DFT results

| compound | space group | case | expt. | theory | remark | result |
|---|---|---|---|---|---|---|
| YTeH | No. 187 | -1.2% uniaxial strain along [0001] | - | PBEsol on HSE06 bands with spin–orbit coupling | - | orientation-averaged electron mobility at 300 K 436.0 cm2/V·s; μ_n (∥ stress, 300 K) 187.4 cm2/V·s; electron mobility μ_e at 300 K averaged over directions normal to the stress axis 560.3 cm2/V·s; directionally averaged hole mobility at 300 K 642.2 cm2/V·s; μ_p (∥ stress, 300 K) 217.8 cm2/V·s; average hole mobility perpendicular to the stress at 300 K 854.4 cm2/V·s |
| BaGeP2 | No. 122 | - | - | PBEsol on HSE06 bands with spin–orbit coupling | - | orientation-averaged electron mobility at 300 K 131.3 cm2/V·s; μ_e in the basal plane at 300 K 144.3 cm2/V·s; directionally averaged hole mobility at 300 K 129.7 cm2/V·s; hole mobility perpendicular to the c axis at 300 K 113.0 cm2/V·s; out-of-plane (c-axis) hole mobility at 300 K 163.3 cm2/V·s |
| defect chalcopyrite cadmium gallium sulfide | - | - | electron mobility 60 cm²/(V s) (thiogallate, 298 K, rough value), electron mobility 60 cm²/(V s) (defect chalcopyrite, 298 K) | PBEsol on HSE06 bands with spin–orbit coupling | - | orientation-averaged electron mobility at 300 K 247.7 cm2/V·s; μ_e in the basal plane at 300 K 260.4 cm2/V·s; c-axis electron mobility μ_n (300 K) 222.1 cm2/V·s; directionally averaged hole mobility at 300 K 11.12 cm2/V·s; hole mobility perpendicular to the c axis at 300 K 11.08 cm2/V·s; out-of-plane (c-axis) hole mobility at 300 K 11.21 cm2/V·s |
| ordered Ga0.5Al0.5N | No. 115 | -0.8% biaxial strain in the (001) plane | Ga0.5Al0.5N (alloy, P63mc): electron mobility 74 cm²/(V s) (film, 4.4e+18 carriers per cm³, n-type, Si-In co-doped) | PBEsol on HSE06 bands with spin–orbit coupling | - | orientation-averaged electron mobility at 300 K 1136 cm2/V·s; electron mobility at 300 K averaged over directions in the strained plane 1136 cm2/V·s; 300 K electron mobility, perpendicular to the plane of strain 1136 cm2/V·s |
| ordered K0.5Li0.5BeAs | No. 164 | - | - | PBEsol on HSE06 bands with spin–orbit coupling | - | orientation-averaged electron mobility at 300 K 37.73 cm2/V·s; μ_e in the basal plane at 300 K 42.67 cm2/V·s; c-axis electron mobility μ_n (300 K) 27.86 cm2/V·s; directionally averaged hole mobility at 300 K 76.42 cm2/V·s; hole mobility perpendicular to the c axis at 300 K 112.3 cm2/V·s; out-of-plane (c-axis) hole mobility at 300 K 4.661 cm2/V·s |
| zincblende indium mononitride | - | - | electron mobility 220 cm²/(V s) (zincblende, 300 K); InN (wurtzite, P63mc): hole mobility 30 cm²/(V s) (300 K) | PBEsol on HSE06 bands with spin–orbit coupling | - | orientation-averaged electron mobility at 300 K 11320 cm2/V·s; μ_n (∥ stress, 300 K) 11320 cm2/V·s; electron mobility μ_e at 300 K averaged over directions normal to the stress axis 11320 cm2/V·s; average hole mobility perpendicular to the stress at 300 K 98.10 cm2/V·s |
| MgTe | F-43m | -1% biaxial strain in the (111) plane | - | PBEsol on HSE06 bands with spin–orbit coupling | - | orientation-averaged electron mobility at 300 K 445.4 cm2/V·s; electron mobility at 300 K averaged over directions in the strained plane 439.3 cm2/V·s; 300 K electron mobility, perpendicular to the plane of strain 457.5 cm2/V·s; directionally averaged hole mobility at 300 K 44.45 cm2/V·s; hole mobility at 300 K averaged over directions in the strained plane 56.59 cm2/V·s; hole mobility perpendicular to the strained plane at 300 K 20.18 cm2/V·s |
| ordered Ga0.5Al0.5P | No. 160 | at 6 GPa | - | PBEsol on HSE06 bands with spin–orbit coupling | - | orientation-averaged electron mobility at 300 K 396.5 cm2/V·s; μ_e in the basal plane at 300 K 374.8 cm2/V·s; c-axis electron mobility μ_n (300 K) 439.9 cm2/V·s; directionally averaged hole mobility at 300 K 178.5 cm2/V·s; hole mobility perpendicular to the c axis at 300 K 193.8 cm2/V·s; out-of-plane (c-axis) hole mobility at 300 K 147.8 cm2/V·s |
| stannous sulfide (SnS) | No. 36 | -3% biaxial strain in the (001) plane | SnS (Pnma): electron mobility 92 cm²/(V s) (single crystal, 1.7e+18 carriers per cm³, 298 K, n-type, S-deficient SnS1-x (Sn:S about 1:0.96)); unstrained SnS (orthorhombic, distorted NaCl, Pnma): hole mobility 90 cm²/(V s) (300 K) | PBEsol on HSE06 bands with spin–orbit coupling | - | orientation-averaged electron mobility at 300 K 262.5 cm2/V·s; electron mobility at 300 K averaged over directions in the strained plane 281.1 cm2/V·s; 300 K electron mobility, perpendicular to the plane of strain 225.2 cm2/V·s; directionally averaged hole mobility at 300 K 128.5 cm2/V·s; hole mobility at 300 K averaged over directions in the strained plane 91.49 cm2/V·s; hole mobility perpendicular to the strained plane at 300 K 202.4 cm2/V·s |
| zinc silicon nitride (ZnSiN2) | No. 166 | +1.5% uniaxial strain along [0001] | - | PBEsol on HSE06 bands with spin–orbit coupling | doubtful | orientation-averaged electron mobility at 300 K 110.7 cm2/V·s; μ_n (∥ stress, 300 K) 123.2 cm2/V·s; electron mobility μ_e at 300 K averaged over directions normal to the stress axis 104.5 cm2/V·s |
| Sc2InYN4 | No. 166 | - | - | PBEsol on HSE06 bands with spin–orbit coupling | - | orientation-averaged electron mobility at 300 K 254.0 cm2/V·s; μ_e in the basal plane at 300 K 278.5 cm2/V·s; c-axis electron mobility μ_n (300 K) 205.0 cm2/V·s; directionally averaged hole mobility at 300 K 162.1 cm2/V·s; hole mobility perpendicular to the c axis at 300 K 180.8 cm2/V·s; out-of-plane (c-axis) hole mobility at 300 K 124.6 cm2/V·s |
| ordered Ge0.25Si0.75 | No. 63 | - | - | PBEsol on HSE06 bands with spin–orbit coupling | - | orientation-averaged electron mobility at 300 K 909.3 cm2/V·s; directionally averaged hole mobility at 300 K 1005 cm2/V·s |
| YAgTe2 | No. 12 | - | - | PBEsol on HSE06 bands with spin–orbit coupling | doubtful: a label or description may not fit the structure that was computed | orientation-averaged electron mobility at 300 K 34.39 cm2/V·s |
| ordered Mg0.25Zn0.75S | No. 215 | -1.5% biaxial strain in the (001) plane | - | PBEsol on HSE06 bands with spin–orbit coupling | - | orientation-averaged electron mobility at 300 K 374.3 cm2/V·s; electron mobility at 300 K averaged over directions in the strained plane 372.4 cm2/V·s; 300 K electron mobility, perpendicular to the plane of strain 378.2 cm2/V·s; directionally averaged hole mobility at 300 K 37.79 cm2/V·s; hole mobility at 300 K averaged over directions in the strained plane 39.49 cm2/V·s; hole mobility perpendicular to the strained plane at 300 K 34.40 cm2/V·s |
| Mg2ZnO3 | I4/mmm | +1.6% uniaxial strain along [001] | - | PBEsol on HSE06 bands with spin–orbit coupling | - | orientation-averaged electron mobility at 300 K 260.0 cm2/V·s; μ_n (∥ stress, 300 K) 240.8 cm2/V·s; electron mobility μ_e at 300 K averaged over directions normal to the stress axis 269.6 cm2/V·s |
| RuGa2 | No. 70 | at 6 GPa | RuGa2 (Fddd): hole mobility 129 cm²/(V s) (polycrystal, 95% dense, 1.1e+18 carriers per cm³, 300 K, Hall mobility, Hall effect) | PBEsol on HSE06 bands with spin–orbit coupling | - | orientation-averaged electron mobility at 300 K 15.71 cm2/V·s; directionally averaged hole mobility at 300 K 736.3 cm2/V·s |
| HfTiS4 | P-3m1 | - | - | PBEsol on HSE06 bands with spin–orbit coupling | - | orientation-averaged electron mobility at 300 K 18.78 cm2/V·s; μ_e in the basal plane at 300 K 24.97 cm2/V·s; c-axis electron mobility μ_n (300 K) 6.412 cm2/V·s; electron mobility at 300 K averaged over directions in the strained plane 24.97 cm2/V·s; 300 K electron mobility, perpendicular to the plane of strain 6.412 cm2/V·s; directionally averaged hole mobility at 300 K 38.09 cm2/V·s |
| indium gallium zinc oxide (InGaZnO4) | No. 160 | +4.5% shear strain between [0001] and [11-20] | InGaZnO4 (amorphous): electron mobility 20.8 cm²/(V s) (7.7e+19 carriers per cm³, 298 K, Hall mobility, n-type, nominal target composition, film Zn content differs, van der Pauw) | PBEsol on HSE06 bands with spin–orbit coupling | - | orientation-averaged electron mobility at 300 K 327.0 cm2/V·s |
| In2AlN3 | No. 156 | -1.5% uniaxial strain along [0001] | - | PBEsol on HSE06 bands with spin–orbit coupling | - | orientation-averaged electron mobility at 300 K 1729 cm2/V·s; μ_n (∥ stress, 300 K) 1748 cm2/V·s; electron mobility μ_e at 300 K averaged over directions normal to the stress axis 1720 cm2/V·s; directionally averaged hole mobility at 300 K 60.62 cm2/V·s; μ_p (∥ stress, 300 K) 17.80 cm2/V·s; average hole mobility perpendicular to the stress at 300 K 82.03 cm2/V·s |
| gallium monoarsenide (GaAs) | - | +1.5% shear strain between [110] and [001] | unstrained GaAs (F-43m): electron mobility 0.86 m²/(V s) (intrinsic material), hole mobility 400 cm²/(V s) (bulk) | PBEsol on HSE06 bands with spin–orbit coupling | - | orientation-averaged electron mobility at 300 K 9542 cm2/V·s; directionally averaged hole mobility at 300 K 577.0 cm2/V·s |
| ordered Sc0.25In0.25Al0.5N | No. 12 | - | - | PBEsol on HSE06 bands with spin–orbit coupling | - | orientation-averaged electron mobility at 300 K 181.7 cm2/V·s |
| BeO | P42/mnm | - | - | PBEsol on HSE06 bands with spin–orbit coupling | - | orientation-averaged electron mobility at 300 K 428.6 cm2/V·s; μ_e in the basal plane at 300 K 402.5 cm2/V·s; c-axis electron mobility μ_n (300 K) 480.7 cm2/V·s; μ_n (∥ stress, 300 K) 480.7 cm2/V·s; electron mobility μ_e at 300 K averaged over directions normal to the stress axis 402.5 cm2/V·s |
| MgZnSe2 | R-3m | -1.2% biaxial strain in the (10-10) plane | - | PBEsol on HSE06 bands with spin–orbit coupling | - | orientation-averaged electron mobility at 300 K 140.7 cm2/V·s; electron mobility at 300 K averaged over directions in the strained plane 139.5 cm2/V·s; 300 K electron mobility, perpendicular to the plane of strain 143.0 cm2/V·s |
| Hf2N2S | P-3m1 | - | - | PBEsol on HSE06 bands with spin–orbit coupling | - | orientation-averaged electron mobility at 300 K 151.1 cm2/V·s; μ_e in the basal plane at 300 K 175.7 cm2/V·s; c-axis electron mobility μ_n (300 K) 102.0 cm2/V·s; μ_n (∥ stress, 300 K) 102.0 cm2/V·s; electron mobility μ_e at 300 K averaged over directions normal to the stress axis 175.7 cm2/V·s; directionally averaged hole mobility at 300 K 164.1 cm2/V·s |
| Li3Sb | Fm-3m | +1% biaxial strain in the (001) plane | - | PBEsol on HSE06 bands with spin–orbit coupling | - | orientation-averaged electron mobility at 300 K 140.0 cm2/V·s; electron mobility at 300 K averaged over directions in the strained plane 164.9 cm2/V·s; 300 K electron mobility, perpendicular to the plane of strain 90.02 cm2/V·s |
| ordered AlP0.5As0.5 | No. 115 | at 4 GPa | - | PBEsol on HSE06 bands with spin–orbit coupling | - | orientation-averaged electron mobility at 300 K 810.0 cm2/V·s; μ_e in the basal plane at 300 K 679.0 cm2/V·s; c-axis electron mobility μ_n (300 K) 1072 cm2/V·s; directionally averaged hole mobility at 300 K 179.4 cm2/V·s; hole mobility perpendicular to the c axis at 300 K 187.2 cm2/V·s |
| SrCd2O3 | No. 164 | - | - | PBEsol on HSE06 bands with spin–orbit coupling | - | orientation-averaged electron mobility at 300 K 243.6 cm2/V·s; μ_e in the basal plane at 300 K 251.6 cm2/V·s; c-axis electron mobility μ_n (300 K) 227.6 cm2/V·s |
| NaIrSe2 | No. 164 | - | - | PBEsol on HSE06 bands with spin–orbit coupling | - | orientation-averaged electron mobility at 300 K 292.7 cm2/V·s; μ_e in the basal plane at 300 K 341.9 cm2/V·s; c-axis electron mobility μ_n (300 K) 194.4 cm2/V·s; directionally averaged hole mobility at 300 K 24.57 cm2/V·s; hole mobility perpendicular to the c axis at 300 K 31.35 cm2/V·s; out-of-plane (c-axis) hole mobility at 300 K 11.02 cm2/V·s |
| hexagonal zinc telluride | No. 186 | +4.5% uniaxial strain along [0001] | ZnTe (phase not stated): electron mobility 340 cm²/(V s) (298 K, measured on illuminated samples); unstrained ZnTe (F-43m): hole mobility 100 cm²/(V s) (298 K) | PBEsol on HSE06 bands with spin–orbit coupling | - | orientation-averaged electron mobility at 300 K 1054 cm2/V·s; μ_n (∥ stress, 300 K) 1227 cm2/V·s; electron mobility μ_e at 300 K averaged over directions normal to the stress axis 967.9 cm2/V·s; directionally averaged hole mobility at 300 K 202.5 cm2/V·s; μ_p (∥ stress, 300 K) 80.40 cm2/V·s; average hole mobility perpendicular to the stress at 300 K 263.5 cm2/V·s |
| MgZn2WN4 | No. 121 | - | - | PBEsol on HSE06 bands with spin–orbit coupling | - | orientation-averaged electron mobility at 300 K 94.75 cm2/V·s; μ_e in the basal plane at 300 K 73.86 cm2/V·s; c-axis electron mobility μ_n (300 K) 136.5 cm2/V·s; directionally averaged hole mobility at 300 K 48.46 cm2/V·s; hole mobility perpendicular to the c axis at 300 K 52.45 cm2/V·s; out-of-plane (c-axis) hole mobility at 300 K 40.48 cm2/V·s |
| chalcopyrite silver aluminum disulfide | - | +1.2% biaxial strain in the (110) plane | - | PBEsol on HSE06 bands with spin–orbit coupling | - | orientation-averaged electron mobility at 300 K 316.0 cm2/V·s; electron mobility at 300 K averaged over directions in the strained plane 317.8 cm2/V·s; 300 K electron mobility, perpendicular to the plane of strain 312.5 cm2/V·s |
| gallium mononitride (GaN) | No. 136 | - | GaN (2H, P63mc): electron mobility 900 cm²/(V s) (1e+16 carriers per cm³, 300 K, n-type, donor doping 1e16 cm-3); GaN (hexagonal, P63mc): electron mobility 1200 cm²/(V s) (300 K), hole mobility 10 cm²/(V s) (300 K); GaN (wurtzite, P63mc): electron mobility 1200 cm²/(V s) (bulk), hole mobility 30 cm²/(V s), hole mobility 30 cm²/(V s) (300 K) | PBEsol on HSE06 bands with spin–orbit coupling | - | orientation-averaged electron mobility at 300 K 1546 cm2/V·s; μ_e in the basal plane at 300 K 1495 cm2/V·s; c-axis electron mobility μ_n (300 K) 1648 cm2/V·s; directionally averaged hole mobility at 300 K 64.78 cm2/V·s; hole mobility perpendicular to the c axis at 300 K 73.78 cm2/V·s; out-of-plane (c-axis) hole mobility at 300 K 46.78 cm2/V·s |